Simulation summary

Calculations on WMoSn (space group I4/mmm) (at 1.5 GPa) with OFR2 yield a density of states within about 0.2 eV of the Fermi level of 0.313 states/eV per atom. With DFT-PBEsol, we obtain for YInF₆ (space group No. 225) a lowest optical phonon at the zone centre (negative if imaginary) of 18.44 cm⁻¹, a mean electronic relative permittivity of 2.042, a long-wavelength refractive index (mean over directions) of 1.429 and a birefringence (extraordinary less ordinary index) of 0.000. With B3LYP, we obtain for Ga₂AlB₂As₅ (space group No. 8) a calculated band gap of 1.85 eV. With DFT-PBEsol, we obtain for NaLiTiF6 (space group P312) a formation energy of -3.21 eV per atom. Calculations on SrHfSb (space group No. 139) with DFT-r2SCAN yield a volume of 29.3 Å³ per atom. With DFT-HSE06, we obtain for Hf3RuN4 (space group Cmmm) a calculated band gap of 0.00 eV. With DFT-r2SCAN, we obtain for NbMo₃Pd₈ (space group No. 12) a lowest optical phonon at the zone centre (negative if imaginary) of 33.46 cm⁻¹. Calculations on Cu₂In₄SbAsTe₄ (space group No. 21) with DFT-PBEsol yield a lowest optical phonon at the zone centre (negative if imaginary) of 38.15 cm⁻¹. Calculations on Y₄AsBiSb₂ (space group No. 65) (biaxially strained by -1.2% in the (001) plane) with DFT-r2SCAN yield a volume of 28.5 Å³ per atom. With DFT-HSE06, we obtain for ZrGaZn₂ (space group No. 139) (at the lattice parameters of ZrGaAl₂) a calculated band gap of 0.00 eV. Calculations on AgCuAl₂Te₄ (space group No. 82) (biaxially strained by +1% in the (100) plane) with DFT-PBEsol (remark: without LO-TO splitting) yield a highest zone-center phonon of 314 cm⁻¹. With DFT-r2SCAN, we obtain for Si₂MoVN₄ (space group No. 156) a density of 5.121 g/cm³, a mean distance to the nearest neighbour of 1.952 Å, a lattice constant a of 2.810 Å, a lattice constant c of 12.29 Å and a mean distance from the Si site to its 6 nearest neighbours of 2.155 Å. Calculations on La₂PdZnAs₂O₂ (space group No. 115) with MACE-MPA-0 (machine-learned potential) (remark: without LO-TO splitting) yield a highest zone-center phonon of 398 cm⁻¹. Calculations on TaMn₄Pt (space group No. 216) with PET-OMat-S (machine-learned potential) (remark: without LO-TO splitting) yield a highest zone-center phonon of 286 cm⁻¹. With DFT-r2SCAN, we obtain for Mo₂WRu₃Ni₆ (space group No. 12) (biaxially strained by -2.4% in the (001) plane) a lowest optical phonon at the zone centre (negative if imaginary) of 91.27 cm⁻¹. With DFT-HSE06, we obtain for β-cristobalite silica (space group No. 122) (under uniaxial strain of +1% in the [110] direction) a calculated band gap of 7.64 eV. In experiments on unstrained SiO2 (quartz, P3121), the band gap is 9.0 eV (approximate). Calculations on CdZn₃Se₄ (space group No. 160) (biaxially strained by -1.2% in the (112̄0) plane) with r2SCAN+D3(BJ) yield a volume of 23.5 Å³ per atom. Calculations on Al₇As₅Sb₂ (space group No. 160) (at p = 6 GPa) with DFT-HSE06 yield a change in volume of -7.229 %. Calculations on vanadium diboride (space group No. 166) with DFT-PBEsol (remark: without LO-TO splitting) yield a highest zone-center phonon of 1007 cm⁻¹. With DFT-r2SCAN, we obtain for Cd₄Sn₂SeTe₅ (space group No. 156) (at the lattice parameters of Pb₄Sn₂SeTe₅) a calculated smallest direct gap of 1.037 eV. Calculations on Na₂YInI₆ (space group No. 146) with PET-OMat-S (machine-learned potential) yield a bulk modulus of 12 GPa. Calculations on GaAl₃As₃Sb (space group No. 156) (biaxially strained by +2.4% in the (0001) plane) with MS2 yield a volume of 25.4 Å³ per atom. Calculations on LiNbO3-type MgTiO3 (space group R3c) (+2% biaxial strain in the (10-10) plane, other dimensions held) with DFT-r2SCAN yield a mean distance to the nearest neighbour of 1.895 Å, a shortest distance from O to its first shell of neighbours of 1.846 Å and a longest distance from O to its first shell of neighbours of 2.208 Å. Calculations on BaSr₃Mg₂SbAs₃ (space group No. 8) with DFT-r2SCAN (remark: doubtful) yield a mean electronic relative permittivity of 7.914 and a long-wavelength refractive index (mean over directions) of 2.813. With PET-OMat-S (machine-learned potential), we obtain for Cs₃RbNi₂O₄ (space group No. 38) a volume of 26.4 Å³ per atom. With DFT-HSE06, we obtain for MoCd₄ (space group No. 229) (at the lattice parameters of MoIn₄) (remark: doubtful; without LO-TO splitting) a highest zone-center phonon of 249 cm⁻¹. With PET-OMat-S (machine-learned potential), we obtain for La2PSb (space group P4/mmm) a lowest optical phonon at the zone centre (negative if imaginary) of 55.65 cm⁻¹. Calculations on TlCu₂InCl₆ (space group No. 148) with DFT-r2SCAN yield a formation energy of -1.01 eV per atom. Calculations on scandium niobate (space group No. 12) with PET-OMAD-S (machine-learned potential) yield a volume of 13.6 Å³ per atom. With TPSS, we obtain for AuSn (space group No. 62) (remark: doubtful: it includes the strain energy of another functional's geometry) a formation energy of -0.18 eV per atom. Experiment gives AuSn (P63/mmc) a formation enthalpy of -30.5 kJ/mol (at 273 K, by metal solution calorimetry). Calculations on BeHgS₂ (space group No. 160) with PET-OMAD-S (machine-learned potential) yield a volume of 19.1 Å³ per atom. Calculations on Bi₂OS₂ (space group No. 129) with DFT (LDA) (remark: without LO-TO splitting) yield a highest zone-center phonon of 470 cm⁻¹.